Calculated properties

Crystal; Space group; Case; Method; Remark; Result; experiment
LaAlGa2O6; R-3; -; DFT-r2SCAN; -; electron effective mass 0.44 m_e; -
Pb6S3SeTe2; C2/m; -; DFT-HSE06; -; computed band gap 0.78 eV; -
CsKLi2ZrSe4; P2; -; CAM-B3LYP; -; computed band gap 6.28 eV; -
Mg2In2O5; R3m; -1.5% uniaxial strain along [0001]; PET-MAD-S 1.6 (machine-learned potential); -; volume 12.8 Å³/atom; -
AgSn₂; Fm3̄m; +0.8% biaxial strain in the (111) plane; MS-B86bl; doubtful; "density of states within about 0.2 eV of the Fermi level 0.502 states/eV per atom; mean Fermi velocity 10.47 10⁵ m/s"; -
ClHIK; Pm; at 2 GPa; DFT (LDA); -; computed smallest direct gap 3.730 eV; -
C₄Ru₃W; R3m; -; DFT-HSE06; -; computed band gap 0.00 eV; -
NP₃Sc₄; Pm3̄m; -; PET-OMat-S (machine-learned potential); -; formation energy -1.36 eV/atom; -
MgZnSn2As4; I-4; -; DFT-PBEsol; -; "shear modulus (Hill average) 25.93 GPa; Young's modulus (Hill average) 67.35 GPa; highest zone-centre vibration of the computed cell 302.0 cm⁻¹; energy of mixing from ZnSnAs2 and MgSnAs2 in the I-42d structure 7.603 meV/atom; Poisson's ratio (Hill average) 0.299; longitudinal speed of sound in a polycrystal 4.268 km/s"; -
AgAlGeO₄; I4̄; -; DFT-PBEsol; -; bulk modulus 76 GPa; -
Mo₃S₅Te; P31m; on the lattice of Hf3S5Te; rSCAN; doubtful: a control may not isolate what it is meant to, or may not be quite as described; density of states within about 0.2 eV of the Fermi level 0.594 states/eV per atom; -
Cd2ZnS3; P63mc; -; DFT-PBEsol; -; "lowest optical phonon at the zone centre (negative if imaginary) 27.43 cm⁻¹; mean lattice thermal conductivity at 300 K 8.212 W/(m K); lattice thermal conductivity across the c axis at 300 K 8.818 W/(m K); lattice thermal conductivity along the c axis at 300 K 7.001 W/(m K); mean lattice thermal conductivity at 300 K with a single isotope of each element 8.532 W/(m K)"; -
AlAs₄B₃; R3m; at 10 GPa; MS-PBEl; -; density of states within about 0.2 eV of the Fermi level 0.062 states/eV per atom; -
GeHfO₈Si₂; Immm; -; PET-OMat-S (machine-learned potential); -; volume 9.7 Å³/atom; -
w-BN; P63mc; +0.75% shear strain between [11-20] and [1-100]; DFT-PBEsol; without LO-TO splitting; highest zone-center phonon 1117 cm-1; unstrained BN (hexagonal, AA' stacking, P63/mmc): highest zone-centre phonon = 1366 cm⁻¹ (Raman spectroscopy)
As₂Nb; C2/m; +1.5% biaxial strain in the (100) plane; DFT-PBEsol; -; "energy relative to the unstrained cell 6.383 meV/atom; mean in-plane stress, positive in tension 3.737 GPa"; -
SbSnTi₂Zr₂; I4mm; on the lattice of Zr2Ti2BiSb; DFT-PBEsol; -; density of states within about 0.2 eV of the Fermi level 0.849 states/eV per atom; -
MoS₃TaTe; P3m1; +1% biaxial strain in the (0001) plane; HSE06+D3(BJ); -; magnetic moment 0.14 μB/atom; -
LiPbSb; P4/nmm; -; DFT-r2SCAN; -; volume 25.9 Å³/atom; -
BiCaClS₂; C2/m; -; DFT-HSE06; -; electron effective mass 0.39 m_e; -
BiCdInMg; Pmmm; -; vdW-DF-C09; -; bulk modulus 45 GPa; -
NaRhS₂; P3̄m1; -; DFT-PBEsol; without LO-TO splitting; highest zone-center phonon 327 cm-1; -
AlOSe₂Y; P4/nmm; -; DFT-PBEsol; -; formation energy -1.95 eV/atom; -
Mg2Y; Fd-3m; -; rev-vdW-DF2+U; -; lowest optical phonon at the zone centre (negative if imaginary) 88.83 cm⁻¹; -